Simulation summary

Crystal, Space group, System, expt., Method, Volume [Å³ per atom]
VO2F, P1, -, -, r2SCAN, 12.5
hexagonal sodium mercury phosphide NaHgP, P63/mmc, -, -, r2SCAN+rVV10, 22.3
hexagonal potassium zirconium fluoride K2ZrF6, P-62m, -, K2ZrF6 (Cmcm): volume = 14.46 Å³/atom (diffraction), r2SCAN+rVV10, 13.5
Ti3Ir2PdGa3, P-62m, -, -, r2SCAN, 15.1
orthorhombic SbF3, Aea2, -, SbF3 (Ama2): volume = 16.76 Å³/atom (diffraction), r2SCAN, 16.3
rhombohedral gold rhodium sulfide AuRhS2, R-3m, -, -, r2SCAN, 19.0
Mg7Mo5Rh8, P4/mmm, -, -, r2SCAN, 15.0
trigonal cesium silver chloride Cs5Ag3Cl4, P-3m1, NSP calculation, -, vdW-DF3-opt2, 37.7
tetragonal lanthanum silver antimonide LaAgSb2, P4/nmm, -, -, PBEsol, 25.5
trigonal Cd2NaSbTe, P3m1, -, -, r2SCAN, 30.4
BiRhTe, P3m1, -, -, r2SCAN+rVV10, 24.4
orthorhombic cesium telluride Cs2Te3, Cmc21, -, -, r2SCAN, 47.0